Simulation summary

Within HSE, LiLuPdGe (space group F-43m) is found to have a theoretical widest gap near the Fermi level of 0.582 eV and a theoretical gap between filled and empty levels of 0.582 eV.

Mg substituting for Al (next to 2 P and 2 Sb) in Al3PAsSb (space group C2221) (1 in 12) was studied in GAM, where its theoretical widest gap near the Fermi level equals 1.327 eV and its theoretical gap between filled and empty levels equals 0.000 eV.

Within HISS+SOC, neutral S$_\text{Te}$ (site 2 of 3) in ordered InTe$_{0.375}$Se$_{0.5}$S$_{0.125}$ (space group P3m1) (48-atom cell) is found to have a theoretical widest gap near the Fermi level of 0.981 eV and a theoretical gap between filled and empty levels of 0.981 eV.

Within GW (G0W0@r2SCAN), ZnMoO4 (space group P2/c) is found to have a theoretical widest gap near the Fermi level of 3.826 eV and a theoretical gap between filled and empty levels of 3.826 eV. Experimentally, ZnMoO4 (P2/c) has an optical gap of 3.17 eV (at an unstated temperature, by optical absorption, on a powder of microcrystals).

Within HSE, Mg$_\text{Si}$ in cubic barium disilicide (1 in 16) is found to have a theoretical widest gap near the Fermi level of 0.248 eV and a theoretical gap between filled and empty levels of 0.248 eV. Experimentally, undoped BaSi2 (Pnma) has a band gap of 1.24 eV (diffuse reflectance).

Te$_\text{S}$ in CsYbS$_2$ (cesium ytterbium sulfide) (space group R-3m) (1 in 14) was studied in r²SCAN (remark: 4f levels left out), where its theoretical widest gap near the Fermi level equals 2.348 eV and its theoretical gap between filled and empty levels equals 2.348 eV.

Cd7HgS7Se (space group Cm) was studied in OFR2, where its theoretical widest gap near the Fermi level equals 0.890 eV and its theoretical gap between filled and empty levels equals 0.890 eV.

Within SOGGA11, Se$_\text{O}$ (site 1 of 3) in Sr$_2$SnO$_4$ (strontium orthostannate) (space group P4$_2$/ncm) (1 in 16) is found to have a theoretical widest gap near the Fermi level of 2.361 eV and a theoretical gap between filled and empty levels of 2.361 eV. Measurements on undoped Sr2SnO4 (Cmce) find an optical gap of 4.6 eV (roughly, at an unstated temperature, by optical absorption).

Bi$_\text{Sb}$ (next to 6 Te) in GeSb$_4$STe$_6$ (space group P-3m1) (1 in 12) was studied in HSE, where its theoretical widest gap near the Fermi level equals 0.459 eV and its theoretical gap between filled and empty levels equals 0.459 eV.

Zn$_\text{In}$ in ordered AgInS$_{0.5}$Se$_{1.5}$ (space group C2) (1 in 8) was studied in vdW-DF, where its theoretical widest gap near the Fermi level equals 0.373 eV and its theoretical gap between filled and empty levels equals 0.000 eV.

Ru substituting for Si in orthorhombic BeSiN2 (space group Pna21) (1 in 16) was studied in HISS, where its theoretical widest gap near the Fermi level equals 3.719 eV and its theoretical gap between filled and empty levels equals 3.719 eV.

Within r2SCAN+D3(BJ)-ATM, TiIrZnGa (space group F-43m) is found to have a theoretical widest gap near the Fermi level of 0.429 eV and a theoretical gap between filled and empty levels of 0.429 eV.

Within HSE, neutral V$_\text{Sn}$ in ordered Sn$_{0.1}$Si$_{0.9}$ (space group I-4) (40-atom cell) is found to have a theoretical widest gap near the Fermi level of 0.286 eV, a theoretical gap between filled and empty levels of 0.000 eV, a net spin moment of the cell of 2 μB and a largest spin moment on one atom of 0.145 μB.

Within PBE0, Er substituting for La in rhombohedral LaGaO3 (space group R-3c) (1 in 6) (remark: doubtful) is found to have a theoretical widest gap near the Fermi level of 6.178 eV. Measurements on undoped LaGaO3 (Pnma) find a band gap of 4.4 eV.

Pb$_\text{Sn}$ in ordered CdSnP$_{1.5}$Sb$_{0.5}$ (space group C2) (1 in 8) was studied in HSE, where its theoretical widest gap near the Fermi level equals 0.649 eV and its theoretical gap between filled and empty levels equals 0.649 eV.

O1-nickel dioxide was studied in PBE0, where its theoretical widest gap near the Fermi level equals 3.293 eV and its theoretical gap between filled and empty levels equals 3.293 eV.

Within HSE, vanadium replacing osmium in Rb$_2$OsF$_2$Br$_4$ (space group C2/m) (1 in 4) (remark: doubtful) is found to have a theoretical widest gap near the Fermi level of 1.659 eV.

Ga$_2$B$_4$As$_3$Sb$_3$ (space group P3m1) was studied in HSE, where its theoretical widest gap near the Fermi level equals 0.881 eV and its theoretical gap between filled and empty levels equals 0.881 eV.

Within DD-r2SCANH, ordered Sc$_{0.125}$In$_{0.375}$Al$_{0.5}$N (space group P3m1) is found to have a theoretical widest gap near the Fermi level of 2.221 eV and a theoretical gap between filled and empty levels of 2.221 eV.

Within rVV10, InAl9Sb10 (space group P1) is found to have a theoretical widest gap near the Fermi level of 0.983 eV and a theoretical gap between filled and empty levels of 0.983 eV.

ordered Zr$_{0.5}$Ti$_{0.5}$SnSe$_4$ (space group P3m1) was studied in SCAN0, where its theoretical widest gap near the Fermi level equals 1.683 eV and its theoretical gap between filled and empty levels equals 1.683 eV.

Within r²SCAN, Al$_\text{Cd}$ in ordered RbMg$_{0.5}$Cd$_{0.5}$F$_3$ (space group P4/mmm) (1 in 4) is found to have a theoretical widest gap near the Fermi level of 5.216 eV and a theoretical gap between filled and empty levels of 0.000 eV.

Within HSE, In$_\text{Zn}$ (site 3 of 3) in ordered Mg$_{0.25}$Zn$_{0.75}$Se$_{0.75}$Te$_{0.25}$ (space group R3m) (1 in 12) is found to have a theoretical widest gap near the Fermi level of 1.587 eV and a theoretical gap between filled and empty levels of 0.000 eV.

Within GGA-PBEsol, Nb$_\text{W}$ in Zr$_3$WN$_6$ (zirconium tungsten nitride) (space group Cmc2$_1$) (1 in 4) is found to have a theoretical widest gap near the Fermi level of 1.520 eV and a theoretical gap between filled and empty levels of 0.000 eV.

Within HSE, In substituting for Ge in Na2Ga2GeSe6 (space group Fdd2) (1 in 4) is found to have a theoretical widest gap near the Fermi level of 2.375 eV, a theoretical gap between filled and empty levels of 0.000 eV and a largest spin moment on one atom of 0.182 μB.

Within vdW-DF-cx, Si$_\text{P}$ in Fe$_2$P$_2$O$_7$ (ferrous pyrophosphate) (space group C2/m) (1 in 6) (remark: doubtful: the cells may differ in a second way, such as a distortion that only some of them made, so their differences needn't come from the stated change) is found to have a theoretical widest gap near the Fermi level of 0.703 eV and a theoretical gap between filled and empty levels of 0.018 eV.

Within r²SCAN, Mg$_\text{Ti}$ in baddeleyite-type titanium dioxide (1 in 8) is found to have a theoretical widest gap near the Fermi level of 2.035 eV and a theoretical gap between filled and empty levels of 0.000 eV. In the lab, undoped TiO2 (phase not stated) shows a band gap of 3.2 eV (bulk).

Within LAK, hexagonal Ge$_2$Bi$_2$Te$_5$ is found to have a theoretical widest gap near the Fermi level of 0.677 eV and a theoretical gap between filled and empty levels of 0.677 eV.

Within HSE, neutral W$_\text{Mo}$ (site 2 of 3) in ordered W$_{0.25}$Mo$_{0.75}$Se$_{0.5}$Te$_{1.5}$ (space group Cm) (24-atom cell) is found to have a theoretical widest gap near the Fermi level of 1.007 eV and a theoretical gap between filled and empty levels of 1.007 eV.

MgCN$_2$ (magnesium cyanamide) (space group R-3m) was studied in HSE, where its theoretical widest gap near the Fermi level equals 5.083 eV and its theoretical gap between filled and empty levels equals 5.083 eV.

Within revM11, BaZrO$_3$ (barium zirconate) (space group I4/mcm) is found to have a theoretical widest gap near the Fermi level of 10.49 eV and a theoretical gap between filled and empty levels of 10.49 eV. In experiments on BaZrO3 (cubic perovskite, Pm-3m), the band gap is 5.3 eV.

Au substituting for Li in ferroelectric LiNbO3 (space group R3c) (1 in 8) was studied in HSE, where its theoretical widest gap near the Fermi level equals 3.647 eV and its theoretical gap between filled and empty levels equals 3.647 eV. Experimentally, undoped LiNbO3 (R3c) has a band gap of 4.19 eV (ultraviolet reflectivity).